DFT results

compound, space group, case, functional, remark, V/N [A^3/atom], lab value
cubic NaSrLaTeO6, #216, -, r2SCAN meta-GGA, -, 13.1, -
rhombohedral ordered Ga0.5Al0.5Sb, #160, -, r2SCAN meta-GGA, -, 29.2, -
monoclinic K6S2HCl, #5, -, GGA-PBE, -, 39.7, -
tetragonal KInZr2O6, #123, pressure: 5 GPa, GGA-PBEsol, -, 13.3, -
tetragonal InGa2PBi2, #119, uniaxial [100] strain of +1%, SevenNet-0 (machine-learned potential), -, 30.3, -
AlB3N2P2, P-6m2, -, DFT-LDA, -, 12.8, -
trigonal Mg5ZnO6, #157, pressure: 20 GPa, optB88-vdW, -, 10.2, -
hexagonal tantalum digermanide (TaGe2), #180, +2.25% equibiaxial strain in (0001), CHGNet 0.3.0 (machine-learned potential), -, 16.8, unstrained TaGe2 (P6222): volume = 15.79 Å³/atom (diffraction)
BiSe2, P63/mmc, -, GFN1-xTB (tight binding), -, 23.8, -
tetragonal KSrZrNbO6, #129, +2.25% equibiaxial strain in (001), r2SCAN meta-GGA, -, 14.1, -
orthorhombic Ag6SiSb, #25, -, GGA-PBEsol, -, 17.4, -
CsPbI2Br perovskite, #123, -, PET-OMAD-S (machine-learned potential), -, 45.9, "CsPbI2Br (P21/m): volume = 48.16 Å³/atom (295 K, diffraction)"
monoclinic ordered Hf0.5Ti0.5TaO4, #6, pressure: 8 GPa, GGA-PBEsol, -, 11.2, -
cubic iron (Fe), #225, +4.5% equibiaxial strain in (110), GGA-PBE, doubtful, 12.1, unstrained Fe (Fm-3m): volume = 11.58 Å³/atom (diffraction)
tetragonal Hf2ZrC3, #139, -, GGA-PBEsol, -, 12.4, -
monoclinic ordered W0.25Mo0.75O3, #6, +1% equibiaxial strain in (001), rev-vdW-DF2, -, 12.8, -
tetragonal MnNi3, #123, uniaxial [001] strain of -1.6%, MEAM (force field), -, 11.3, unstrained MnNi3 (Pm-3m): volume = 11.60 Å³/atom (diffraction)
tetragonal Cd3SnTe4, #123, -, PET-OMAD-S (machine-learned potential), -, 27.9, -
hexagonal Ti2MoAlC2, #186, -3% equibiaxial strain in (11-20), PET-OMat-S (machine-learned potential), -, 12.0, -
CoPd2NiGe4, Pm, -1% biaxial strain in the (001) plane, GGA-PBE, -, 14.8, -
trigonal ditantalum nitride (Ta2N), #162, uniaxial [0001] strain of +1.2%, PET-OMat-S (machine-learned potential), -, 13.5, -
cubic indium germanate (In2Ge2O7), #227, pressure: 2 GPa, MACE-MPA-0+D3(BJ) (machine-learned potential), -, 10.6, "In2Ge2O7 (C2/m) at ambient pressure: volume = 12.73 Å³/atom (300 K, diffraction)"
orthorhombic AlB3N4, #44, pressure: 4.5 GPa, GFN1-xTB (tight binding), -, 9.6, -
orthorhombic Pb2MgSSe2, #71, +2% equibiaxial strain in (010), GGA-PBE, -, 27.6, -